Simulation summary

A (110)-oriented surface of tetragonal Bi1 O4 Ta1 (I4₁/amd) (10.5 Å thick film) was studied in DFT-PBEsol, where its ionization potential equals 7.38 eV.

A (001) film of YN (about 12 Å thick, with La for the outermost Y) was studied in DFT-PBE, where its ionization potential equals 1.85 eV.

A (001)-oriented surface of monoclinic Nb1 O4 Y1 (P2/c) (8.0 Å thick film) was studied in DFT-PBE, where its ionization potential equals 7.19 eV.

A (100)-oriented surface of monoclinic Al2 In2 O1 S5 (C2) (4.5 Å thick film) was studied in DFT-PBEsol, where its ionization potential equals 5.83 eV.

A two-dimensional (2D) nanosheet of rhombohedral Hg1 Pb1 Te2 (R3m) (N = 3 layers) was studied in r²SCAN+D3(BJ) (remark: doubtful), where its ionization potential equals 5.17 eV.

Within DFT-PBEsol, a (010)-oriented surface of orthorhombic O2 Ti1 (Pnma) (3.8 Å thick film) is found to have an ionization potential of 7.84 eV. In the lab, O2 Ti1 (anatase, I41/amd) shows an ionisation energy of 7.3 eV (valence band maximum relative to vacuum).

A (112̄0)-oriented surface of rhombohedral Al2 As5 Ga1 In2 (R3m) (6.2 Å thick film) was studied in DFT-r2SCAN, where its ionization potential equals 5.39 eV.

The (11-20) surface of Zn2PI (R3m) (8.1 Å film) was studied in HSE06@PBE, where its ionization potential equals 6.01 eV.

Within HSE06@PBE, a (110)-oriented surface of orthorhombic La1 O1 S1 (Cmce) (10.7 Å thick film) is found to have an ionization potential of 4.24 eV.

Within DFT-PBE, the (100) surface of theta-Al2O3 (C2/m) (5.8 Å film) is found to have an ionization potential of 6.97 eV.

A (112̄0)-oriented surface of rhombohedral B2 N1 P1 (R3m) (5.8 Å thick film) was studied in DFT-PBEsol, where its ionization potential equals 5.37 eV.

Within HSE06@PBE, a (110) thin film of Al1 N1 (with a thickness of about 11 Å) is found to have an ionization potential of 6.53 eV.

Within DFT-r2SCAN, a (100)-oriented surface of tetragonal Ba1 Cd1 F1 P1 (P4/nmm) (13.1 Å thick film) is found to have an ionization potential of 3.70 eV.

Within DFT (LDA), a sheet of 1T-PtSe2 (P-3m1) (2 layers) is found to have an ionization potential of 5.05 eV.

A two-dimensional (2D) nanosheet of tetragonal I1 Li1 O4 (I4₁/a) (N = 4 layers) was studied in PBEsol+D3(BJ), where its ionization potential equals 8.40 eV.

Within DFT (LDA), a (110)-oriented surface of zinc-blende CdTe (7.0 Å thick film) is found to have an ionization potential of 5.37 eV. In the lab, it shows an ionisation energy of 5.78 eV ((110) face).

A two-dimensional (2D) nanosheet of monoclinic ordered MoS₁.₅Se₀.₅ (Cm) (1L nanosheet) was studied in PBE+D3(BJ) (remark: doubtful), where its ionization potential equals 5.92 eV.

Within rVV10, a sheet of TiSn2S4Se2 (Cm) (1 layer) (remark: doubtful) is found to have an ionization potential of 6.09 eV.

A (001) thin film of Fe1 Si1 (roughly 9 Å in thickness, outermost Fe sites occupied by Pd) was studied in r²SCAN+rVV10 (remark: doubtful), where its ionization potential equals 4.66 eV.

Within PBE+D3, a two-dimensional (2D) nanosheet of monoclinic Bi1 S3 Sb1 (Cm) (1L nanosheet) is found to have an ionization potential of 6.08 eV.

Within HSEsol, a two-dimensional (2D) nanosheet of Bi1 Br3 is found to have an ionization potential of 7.86 eV.

A (100)-oriented surface of tetragonal C1 Ge2 Si5 (I4̄) (13.2 Å thick film) was studied in DFT-PBEsol, where its ionization potential equals 4.89 eV.

A (112̄0)-oriented surface of rhombohedral Bi1 Li1 O3 (R3̄c) (8.2 Å thick film) was studied in DFT-PBE, where its ionization potential equals 7.21 eV.

Within DFT-PBE, a (110)-oriented surface of zinc-blende BP (F4̄3m) (6.4 Å thick film) is found to have an ionization potential of 5.77 eV.